Within DFT-r2SCAN, a 2D sheet of InGa2TeSe2 (uniaxial strain εyy = +3%, y in-plane and ⊥ shortest lattice vector) is found to have a lattice constant a of 3.928 Å, a lattice constant b of 21.18 Å, a mean distance to the nearest neighbour of 2.549 Å, a height between the outermost atoms of 5.257 Å, a shortest distance from Te to its first shell of neighbours of 2.641 Å and a longest distance from Te to its first shell of neighbours of 2.809 Å.
Within DFT-r2SCAN, PtGe7SeTe7 (Cm) (remark: doubtful: the cells may differ in a second way, such as a distortion that only some of them made, so their differences needn't come from the stated change) is found to have a lattice constant a of 13.87 Å, a lattice constant c of 15.01 Å and a β of the conventional cell of 103.8 °.
HfZrAg8 (C2/m) was studied in DFT-r2SCAN, where its lattice constant a equals 5.115 Å, its lattice constant b equals 14.67 Å, its lattice constant c equals 5.116 Å, its density equals 10.43 g/cm³, its mean distance to the nearest neighbour equals 2.894 Å and its β of the conventional cell equals 110.1 °.
Within DFT-r2SCAN, InAl7As7P (Cm) (+3% (100) biaxial strain) is found to have a lattice constant a of 13.21 Å, a lattice constant b of 4.150 Å, a lattice constant c of 14.38 Å, a density of 3.680 g/cm³, a mean distance to the nearest neighbour of 2.465 Å and a shortest distance from P to its first shell of neighbours of 2.435 Å.
Within DFT-r2SCAN, Ba3As2P (P-62m) is found to have a lattice constant a of 8.649 Å, a lattice constant c of 6.536 Å, a density of 4.649 g/cm³ and a mean distance to the nearest neighbour of 2.861 Å.
In7GaSb8 (P-4m2) (under uniaxial strain of +0.8% in the [110] direction) was studied in DFT-r2SCAN, where its lattice constant a equals 4.614 Å, its lattice constant c equals 25.96 Å, its density equals 5.552 g/cm³, its mean distance to the nearest neighbour equals 2.813 Å, its shortest distance from Ga to its first shell of neighbours equals 2.721 Å and its longest distance from Ga to its first shell of neighbours equals 2.721 Å.
Co2Ni9As (P4/mmm) was studied in DFT-PBEsol, where its lattice constant a equals 3.487 Å, its lattice constant c equals 10.49 Å, its density equals 9.386 g/cm³, its mean distance to the nearest neighbour equals 2.449 Å, its shortest distance from Co to its first shell of neighbours equals 2.445 Å and its longest distance from Co to its first shell of neighbours equals 2.466 Å.
Within DFT-r2SCAN, Ba2InP2 (Cmc21) is found to have a lattice constant a of 4.332 Å, a lattice constant b of 16.54 Å, a lattice constant c of 9.051 Å, a density of 4.624 g/cm³, a mean distance to the nearest neighbour of 2.864 Å and a shortest distance from P to its first shell of neighbours of 2.580 Å.
Within DFT-HSE06, K2TeAt6 (I4/m) is found to have a lattice constant a of 8.186 Å, a lattice constant c of 12.54 Å, a density of 5.795 g/cm³ and a mean distance to the nearest neighbour of 3.213 Å.
Within DFT-r2SCAN, Sr4CuAg3Zn2 (Cm) (+1% biaxial strain in the (001) plane) is found to have a lattice constant a of 7.719 Å, a lattice constant b of 9.751 Å, a lattice constant c of 7.594 Å, a density of 5.326 g/cm³, a mean distance to the nearest neighbour of 2.849 Å and a shortest distance from Sr to its first shell of neighbours of 3.252 Å.
Within DFT-r2SCAN, Ni3Ag6InSb (Cm) (under uniaxial strain of +0.5% in the [010] direction) is found to have a lattice constant a of 8.627 Å, a lattice constant b of 4.082 Å, a lattice constant c of 10.62 Å, a density of 9.894 g/cm³, a mean distance to the nearest neighbour of 2.736 Å and a shortest distance from Ni to its first shell of neighbours of 2.713 Å.
Within DFT-r2SCAN, Nb5Ir (Cmmm) (at p = 12 GPa) is found to have a lattice constant a of 4.495 Å, a lattice constant b of 9.628 Å, a lattice constant c of 4.523 Å, a density of 11.14 g/cm³, a mean distance to the nearest neighbour of 2.752 Å and a shortest distance from Nb to its first shell of neighbours of 2.749 Å.
Within HSE06+D3, C20H16 (P-1) (at p = 1.5 GPa) is found to have a lattice constant a of 7.362 Å, a lattice constant b of 7.484 Å, a lattice constant c of 11.94 Å, a density of 1.416 g/cm³, a mean distance to the nearest neighbour of 1.141 Å and a shortest distance from C to its first shell of neighbours of 1.063 Å. In experiments on C20H16 (P-1), a = 7.632, b = 7.818, c = 12.445 Å (single crystal, 143 K, single-crystal X-ray diffraction, on the paper's own axes).
Within HSE06+D3, CClN (I4mm) (at p = 4.5 GPa) is found to have a lattice constant a of 4.444 Å, a lattice constant c of 5.437 Å, a density of 1.901 g/cm³, a mean distance to the nearest neighbour of 1.300 Å, a shortest distance from C to its first shell of neighbours of 1.154 Å and a longest distance from C to its first shell of neighbours of 1.154 Å.
Within HSE06+D3, S (C2/c) (at p = 4 GPa) is found to have a lattice constant a of 12.19 Å, a lattice constant b of 9.668 Å, a lattice constant c of 7.668 Å, a density of 2.482 g/cm³, a mean distance to the nearest neighbour of 2.013 Å and a shortest distance from S to its first shell of neighbours of 1.997 Å. In experiments on S (rhombic α, Fddd) at ambient pressure, the density is 2.07 g/cm³ (293 K).
Cr3WTi2C6 (C2/m) (under uniaxial strain of -3% in the [010] direction) was studied in DFT-r2SCAN, where its lattice constant a equals 5.306 Å, its lattice constant b equals 8.846 Å, its lattice constant c equals 5.144 Å, its density equals 7.427 g/cm³, its mean distance to the nearest neighbour equals 2.090 Å and its shortest distance from Cr to its first shell of neighbours equals 2.075 Å.
Within r²SCAN+D3(BJ), GeF4 (C2/c) (remark: doubtful) is found to have a lattice constant a of 8.944 Å, a lattice constant b of 4.270 Å and a lattice constant c of 8.189 Å.
Within r²SCAN+D3(BJ), S2As2O9 (P21/c) (at 0.5 GPa) is found to have a lattice constant a of 6.661 Å, a lattice constant b of 6.537 Å, a lattice constant c of 16.08 Å, a density of 3.401 g/cm³, a mean distance to the nearest neighbour of 1.541 Å and a shortest distance from O to its first shell of neighbours of 1.432 Å.
Mg2Cd3S3Te2 (R3m) was studied in DFT-r2SCAN, where its lattice constant a equals 4.298 Å, its lattice constant c equals 52.90 Å, its density equals 4.340 g/cm³ and its mean distance to the nearest neighbour equals 2.571 Å.
Sn2PtS4Se2 (C2/m) was studied in r²SCAN+D3(BJ), where its lattice constant a equals 13.06 Å, its lattice constant b equals 3.684 Å, its lattice constant c equals 8.846 Å, its density equals 5.814 g/cm³, its mean distance to the nearest neighbour equals 2.483 Å and its β of the conventional cell equals 105.4 °.
FePt3Ni3 (R3m) was studied in DFT-PBEsol, where its lattice constant a equals 2.655 Å, its lattice constant c equals 44.21 Å, its density equals 15.09 g/cm³ and its mean distance to the nearest neighbour equals 2.511 Å.
MoIr2Co (Ama2) (+1% uniaxial strain along [100]) was studied in DFT-r2SCAN, where its lattice constant a equals 4.376 Å, its lattice constant b equals 9.399 Å, its lattice constant c equals 5.363 Å, its density equals 16.24 g/cm³, its mean distance to the nearest neighbour equals 2.628 Å and its shortest distance from Mo to its first shell of neighbours equals 2.601 Å.
Within DFT-r2SCAN, Bi8Te3 (R-3m) (at p = 8 GPa) is found to have a lattice constant a of 4.342 Å, a lattice constant c of 62.25 Å, a density of 10.07 g/cm³, a mean distance to the nearest neighbour of 3.017 Å, a shortest distance from Bi to its first shell of neighbours of 2.994 Å and a longest distance from Bi to its first shell of neighbours of 3.145 Å.
AsOFCl2 (P21/c) was studied in r²SCAN+D3(BJ), where its lattice constant a equals 9.537 Å, its lattice constant b equals 5.648 Å, its lattice constant c equals 9.280 Å, its density equals 2.696 g/cm³, its mean distance to the nearest neighbour equals 1.831 Å and its β of the conventional cell equals 117.0 °.